Cr1 Nb2 (I4/mcm, no. 140) was studied in HISS, where its lowest optical phonon at the zone centre (negative if imaginary) equals -229.7 cm⁻¹.
Within DFT-PBEsol, Ag1 Ir2 Sc3 (P4/mmm, no. 123) is found to have a volume of 17.3 Å³/atom.
ordered Cs₀.₅Rb₀.₂₅K₀.₂₅Cl (P2/m, no. 10) was studied in DFT-PBEsol, where its mean electronic relative permittivity equals 2.462 and its long-wavelength refractive index (mean over directions) equals 1.569.
Ag1 Li1 Se6 Sr2 Y2 (Amm2, no. 38) was studied in DFT-PBEsol, where its hole mass (harmonic mean over directions) equals 0.486 m_e.
Br2 H2 I3 In1 (P1, no. 1) was studied in PBEsol+D3(BJ) (remark: doubtful), where its hole mass (harmonic mean over directions) equals 0.764 m_e.
Within DFT-HSE06, Ag1 Sc1 (Cmcm, no. 63) is found to have a volume of 20.7 Å³/atom. Measurements on Ag1 Sc1 (Pm-3m) find a volume of 19.86 Å³/atom (diffraction).
Ir1 Ta1 (Pnma, no. 62) was studied in PET-OMat-S (machine-learned potential), where its volume equals 16.4 Å³/atom. In the lab, Ir1 Ta1 (Pmma) shows a volume of 15.47 Å³/atom (diffraction).
Within PET-MAD-S 1.6 (machine-learned potential), Ca1 In4 La1 (Imm2, no. 44) (under uniaxial strain of -3% in the [100] direction, other dimensions fixed) is found to have an energy relative to the unstrained cell of 8.452 meV/atom and a uniaxial stress, positive in tension of -3.448 GPa.
Within DFT-PBEsol, Ge2 Ni2 Sr1 (I4/mmm, no. 139) is found to have a density of states within about 0.2 eV of the Fermi level of 0.638 states/eV per atom, a Drude plasma energy (mean over directions) of 5.116 eV, a Drude plasma energy (in the basal plane) of 5.255 eV, a Drude plasma energy (along c) of 4.826 eV, a resistivity times mean free path, ρλ (mean over directions) of 10.08 10⁻¹⁶ Ω m² and a resistivity times mean free path, ρλ (in the basal plane) of 9.129 10⁻¹⁶ Ω m².
4H-Ag (P63/mmc) was studied in DFT-PBEsol, where its lowest optical phonon at the zone centre (negative if imaginary) equals 53.23 cm⁻¹.
Within DFT-PBEsol, In2BiSbS4 (P2/m) is found to have an energy of formation of -0.34 eV/atom.
Nb2Ru (P-3m1) (at 2 GPa) was studied in DFT-HSE06, where its volume equals 16.0 Å³/atom.